Simulation summary

cubic SrZrO₃ by LDA -> volume 13.8 Å³ per atom [measured: SrZrO3 (Pnma): volume 13.79 Å³/atom (diffraction)]
Ba₂HfPbO₆ (P4/mmm), -1.2% [001] uniaxial strain by PBE -> volume 15.4 Å³ per atom